{"compound": "Hf₂HTe", "space_group": "P4/nmm", "method": "r²SCAN", "density [g/cm³]": 10.77, "energy above competing phases [meV/atom]": 68, "cohesive energy [eV/atom]": 4.94, "states at Fermi level [per eV per atom]": 0.29}
{"compound": "Sn₂AlPd₂NiHf₃Li", "space_group": "Imm2", "method": "r²SCAN", "density [g/cm³]": 9.84, "energy above competing phases [meV/atom]": 17, "cohesive energy [eV/atom]": 5.04}
{"compound": "PtSe4", "space_group": "P21/c", "system": "neutral Se vacancy, Se-rich", "method": "r2SCAN+D4", "formation energy [eV]": 1.00}
{"compound": "Ni₆GeAs₂", "space_group": "P6̄2m", "method": "r²SCAN", "magnetic moment [μB per atom]": 0.00}
{"compound": "BiAc₃O (100)", "space_group": "Pm3̄m", "method": "r2SCAN+rVV10", "remark": "perhaps lowered by a distortion", "surface energy [J/m²]": 0.62}
{"compound": "Zr₂BaCAs₂", "space_group": "P4/mmm", "method": "r²SCAN", "surface energy of the lowest termination of the easiest face [J/m²]": 0.31, "work function of the lowest termination of the easiest face [eV]": 3.35}
{"compound": "ε-SnCu₃ (130)", "space_group": "Cmcm", "method": "r²SCAN", "work function [eV]": 4.52}
{"compound": "K4BaO(CN2)2", "space_group": "C2/m", "method": "r²SCAN", "volume [Å³ per atom]": 18.2}
{"compound": "CuSiO₃ (copper metasilicate)", "space_group": "P6₃/m", "method": "r2SCAN+U+rVV10", "volume [Å³ per atom]": 13.1, "experimental value": "CuSiO3 (R-3): volume 15.50 Å³/atom (diffraction)"}
{"compound": "Ge₂SeS₂", "space_group": "P2₁/c", "method": "r²SCAN", "density [g/cm³]": 3.53, "energy above competing phases [meV/atom]": 35, "cohesive energy [eV/atom]": 3.54}
{"compound": "Ac2PS", "space_group": "R-3m", "method": "r²SCAN", "formation energy [eV per atom]": -2.09}
{"compound": "SnSr₄Se₂S₃", "space_group": "Imm2", "method": "HSE06", "calculated band gap [eV]": 1.33}
{"compound": "HgZn3Be8Se12", "space_group": "Cm", "method": "r2SCANh", "calculated band gap with spin-orbit coupling [eV]": 2.94, "density [g/cm³]": 5.06, "energy above competing phases [meV/atom]": 46}
{"compound": "Zn₂Pd", "space_group": "P6₂22", "method": "r²SCAN", "magnetic moment [μB per atom]": 0.00}
{"compound": "Mo₃Al₂MgPbO₁₁", "space_group": "P6₃mc", "method": "r²SCAN", "magnetic moment [μB per atom]": 0.00}
{"compound": "BiSr₂LiSe", "space_group": "P2₁/m", "method": "r²SCAN", "shear modulus [GPa]": 24, "Young's modulus [GPa]": 59}
{"compound": "GeP₂N₄", "space_group": "Pna2₁", "method": "r2SCAN+rVV10", "shear modulus [GPa]": 76, "Young's modulus [GPa]": 182}
{"compound": "CuP₂O₆ (copper metaphosphate)", "space_group": "P2/c", "method": "HSE06", "largest atomic moment [μB]": 0.79, "magnetisation [T]": 0.00, "lead of parallel spins over the best other order [meV per magnetic atom]": -1}
{"compound": "CuPt₇Lu₆ (415̄0)", "space_group": "R3̄", "method": "r²SCAN", "surface energy [J/m²]": 1.40}
{"compound": "NiCr2O4", "space_group": "Imma", "method": "r2SCAN+U", "calculated least direct gap [eV]": 2.35, "experimental value": "NiCr2O4 (spinel, Fd-3m): optical gap 1.8 eV (ceramic, 298 K, direct-transition plot, UV-Vis absorption)"}
{"compound": "Zr₂HfC₂", "space_group": "C2/c", "system": "isolated Cu solute atom", "method": "r²SCAN", "heat of solution of Cu [eV]": 1.78, "heat of solution of Cu at saturation [eV]": 2.15, "change of volume by one atom of Cu [Å³]": 9.8, "excess of the heat at saturation over that from the element [eV]": 0.37}
{"compound": "Ru₈HfSi₇", "space_group": "R3̄m", "method": "r²SCAN", "magnetic moment [μB per atom]": 0.00}
{"compound": "AlSi₂C₂N", "space_group": "Pmn2₁", "method": "G0W0 from r2SCAN", "calculated least direct gap by G0W0 with spin-orbit coupling [eV]": 2.77, "calculated excess of the least direct gap over the band gap by G0W0 with spin-orbit coupling [eV]": 0.05}
{"compound": "CuPt-ordered Ga₀.₅Al₀.₅As", "method": "r2SCAN+rVV10", "volume [Å³ per atom]": 22.6}
{"compound": "half-Heusler lithium zinc nitride", "method": "r²SCAN", "density [g/cm³]": 4.98, "energy above competing phases [meV/atom]": -96, "cohesive energy [eV/atom]": 3.00, "experimental value": "density 4.61 g/cm³ (antifluorite type)"}
{"compound": "Sn₈PaCr₈As₇O₄₈", "space_group": "Cmm2", "method": "r2SCAN+U", "volume [Å³ per atom]": 10.6}
{"compound": "La₃Ca₂Si₃", "space_group": "P6₃/mcm", "method": "r2SCAN+rVV10", "formation energy [eV per atom]": -0.67}
{"compound": "MgAl2Si10O24", "space_group": "Cm", "method": "r²SCAN", "formation energy [eV per atom]": -3.00}
{"compound": "V₂Ta₃AgO₁₃", "space_group": "R3̄c", "method": "PBEsol", "volume [Å³ per atom]": 12.2}
{"compound": "BeRb₂SiTe₂Se₂", "space_group": "C2/c", "method": "PBEsol", "mean surface energy of the equilibrium shape [J/m²]": 0.15, "share of the equilibrium shape on its main form of face [%]": 46, "flatness of the equilibrium shape": 1.05, "elongation of the equilibrium shape": 3.66, "sphericity of the equilibrium shape": 0.76, "formation energy of a 5 nm particle [eV per atom]": -0.692}
{"compound": "MgCO₃ (magnesium carbonate)", "space_group": "Cmcm", "method": "r2SCAN+rVV10", "magnetic moment [μB per atom]": 0.00}
{"compound": "Ni₁₃Si₃ (110)", "space_group": "Im3̄m", "method": "r²SCAN", "surface energy [J/m²]": 2.39}